## Ga2AlSb2As (P3m1)
HSE06@PBE results
computed band gap: 0.83 eV

## HfZr4O10 (I4/m, No. 87), (100) biaxial strain, ε = +1%
GGA-PBE results
computed band gap: 3.22 eV

## rock-salt ZnO (Fm-3m, No. 225), (001) biaxial strain, ε = +0.5%
DFT-LDA results
lowest optical phonon at the zone centre (negative if imaginary): 227.1 cm⁻¹

## Lu2AuAlSe5 (P3m1, No. 156), pressure: 1 GPa
rev-vdW-DF2 results
volume: 23.2 Å³/atom

## ferroelectric LiTaO3, uniaxial [11-20] strain of -0.75%
r²SCAN results
hole mass (harmonic mean over directions): 2.043 m_e
energy relative to the unstrained cell: 0.391 meV/atom
uniaxial stress, positive in tension: -1.593 GPa

## YGaAlN3 (C2/m, No. 12)
PET-OMAD-S (machine-learned potential) results
shear modulus (Hill average): 65.38 GPa
Young's modulus (Hill average): 173.0 GPa
Poisson's ratio (Hill average): 0.323
longitudinal speed of sound in a polycrystal: 6.598 km/s
transverse speed of sound in a polycrystal: 3.375 km/s
elastic Debye temperature: 506.5 K

## CoCrO4 (Pnma, No. 62)
GGA-PBEsol results
volume: 10.3 Å³/atom
experiment: CoCrO4 (Cmcm): volume = 11.92 Å³/atom (diffraction)

## YAlO3 (P3m1)
PBE+D3(BJ) results
elastic Debye temperature: 432.8 K

## LaYAl2O6 (P4/mmm)
r²SCAN results
remark: doubtful
hole mass (harmonic mean over directions): 0.865 m_e

## Hf2GeSiO8 (I-4m2), +1.5% shear strain between [110] and [001]
HSE06@PBE results
computed smallest direct gap: 6.803 eV

## PbHgSTe (Pmm2, No. 25)
DFT-LDA results
elastic Debye temperature: 157.1 K

## CoCr3O7 (R-3, No. 148)
r²SCAN results
largest spin moment on one atom: 2.810 μB

## HfOS (P2_13, No. 198)
GGA-PBEsol results
remark: without LO-TO splitting
highest zone-center phonon: 606 cm-1

## PtNiTe2 (R3m, No. 160), (0001) biaxial strain, ε = +1.6%
AM05 results
density of states within about 0.2 eV of the Fermi level: 0.523 states/eV per atom
mean Fermi velocity: 6.706 10⁵ m/s

## In5ScN6 (Cm, No. 8)
HSE results
computed smallest direct gap: 1.468 eV

## Al2PSb (R3m, No. 160), (0001) biaxial strain, ε = +1%
GW (G0W0@PBE) results
computed band gap: 1.08 eV